{"compound": "ZnTe", "space_group": "F-43m", "method": "DFT-PBEsol", "mean atomic volume [Å^3/atom]": 27.7, "experimental value": "volume 28.08 Å³/atom (diffraction)"}
{"compound": "ordered Sn₀.₅Ge₀.₂₅Si₀.₂₅", "space_group": "Pmm2, orthorhombic", "method": "DFT-PBE", "electronic DOS in a window of about ±0.4 eV centered on the Fermi energy [states/eV per atom]": 0.091}